Formula, Symmetry, Case, lab value, Method, Remark, Result
wurtzite magnesium telluride, "P6₃mc, #186", "(10-10) surface, 7.9 Å film", -, r2SCAN+D4, -, E_surf 0.40 J/m^2
Bi₃Se₄, "R-3m, #166", "nanosheet, 2 layers", -, PBE+D3(BJ), -, work function φ 4.57 eV
B₂NAs, "P-4m2, #115", "neutral N vacancy defect, 32-atom cell", -, GGA-PBE, "doubtful: the moment doesn't fit the electron count, so bands are partly filled on this k-mesh", total magnetization of the cell 0.874 μB; largest on-site spin moment 0.080 μB
ordered In₀.₄Al₀.₆P, "Imm2, #44", "(100) surface, 6.0 Å film", -, GGA-PBE, -, VBM depth below vacuum 5.36 eV
ordered Hf₀.₇₅Ti₀.₂₅C, "Cmmm, #65", "neutral Hf vacancy defect (site 1 of 2), 32-atom cell", -, BLYP, -, D(E) averaged from about 0.4 eV below to about 0.4 eV above E_F 0.271 states/eV per atom
ordered Hf₀.₇₅Zr₀.₂₅O₂, "I-42m, #121", "Bi dopant on a Hf site (site 1 of 2), 1 in 6", -, mBJ, -, total magnetization of the cell 1 μB; largest on-site spin moment 0.168 μB
SnHf₂GeO₈, "Immm, #71", -, -, LDA, -, calculated bandgap 2.07 eV
M'-yttrium orthotantalate, -, -, "formation enthalpy = -2067 kJ/mol, or -3.571 eV/atom (M' monoclinic, powder, 298 K, oxide melt solution calorimetry with literature oxide enthalpies)", SevenNet-0 (machine-learned potential), -, heat of formation -3.30 eV per atom
germanium(II) sulfide, -, "neutral antisite Ge on the S sublattice in a sheet, 32-atom cell", -, TPSS, -, electron affinity (EA) 4.21 eV
LaY3Ta2Nb2O16, C2, -, -, r²SCAN, -, reciprocal of the direction-averaged inverse hole effective mass 1.916 m₀; mixing energy relative to La₂TaNbO₈ and Y₂TaNbO₈ in the C2 structure 9.087 meV/atom
SiGe, R3m, "neutral Si interstitial, under +0.5% of biaxial strain in the (0001) plane ({111} on the underlying cubic axes), 32-atom cell, Si-rich", -, rev-vdW-DF2, doubtful: it includes the strain energy of another functional's geometry, defect formation enthalpy ΔH_f 3.82 eV
CoRh, "R-3m, #166", "(10-10) surface, 5.3 Å film", -, GGA-PBE, -, nearest-neighbor distance averaged over all atoms 2.497 angstrom; vertical distance between the film's topmost and bottommost nuclei 4.483 angstrom; shortest interatomic distance 2.431 angstrom